formula; space group; case; theory; remark; maximum zone-center phonon frequency (no LO-TO splitting) [1/cm]; experiment
NbTi3N4; Pm-3m; -; DFT (PBEsol); without LO-TO splitting; 583; -
omega-Ta; -; -; DFT (r2SCAN); without LO-TO splitting; 153; -
In2SbBi; P4mm; at 6 GPa; PBE+D3(BJ); without LO-TO splitting; 141; -
Al2CuRh; P4/mmm; -; DFT (PBE); without LO-TO splitting; 353; -
AgRbI2; P-3m1; -; WC; without LO-TO splitting; 100; -
SnSrSe2; R-3m; -; DFT (PBE); without LO-TO splitting; 143; -
K2Ag2SeTe; P4mm; -; DFT (PBE); without LO-TO splitting; 130; -
Ga6Al2SbAs7; P3m1; -; GFN1-xTB (tight binding); without LO-TO splitting; 336; -
SrPd5; P6/mmm; -; DFT (PBE); without LO-TO splitting; 236; -
B20 CoSi; P213; +3.6% biaxial strain in the (001) plane; GFN1-xTB (tight binding); without LO-TO splitting; 400; unstrained CoSi (P213): highest zone-centre phonon = 420 cm⁻¹ (single crystal, infrared reflectivity)
PbSnO3; Amm2; -; PET-MAD-S 1.6 (machine-learned potential); without LO-TO splitting; 649; -
Ag5PS4I2; Amm2; -1% biaxial strain parallel to (001); PET-OMat-S (machine-learned potential); without LO-TO splitting; 489; -
Ni3O4 spinel; -; +3% biaxial strain parallel to (001); PET-OMat-S (machine-learned potential); without LO-TO splitting; 579; -
SiGe; P3m1; -; DFT (LDA); without LO-TO splitting; 489; Si0.5Ge0.5 (diamond-type random alloy, Fd-3m): highest zone-centre phonon = 490 cm⁻¹ (film, 300 K, Raman scattering)
InSc2N3; Immm; under uniaxial strain of -3.6% in the [100] direction; DFT (PBE); without LO-TO splitting; 565; -
ordered Ge0.625Si0.375; P3m1; under uniaxial strain of +3.6% in the [1-100] direction; DFT (PBE); without LO-TO splitting; 447; -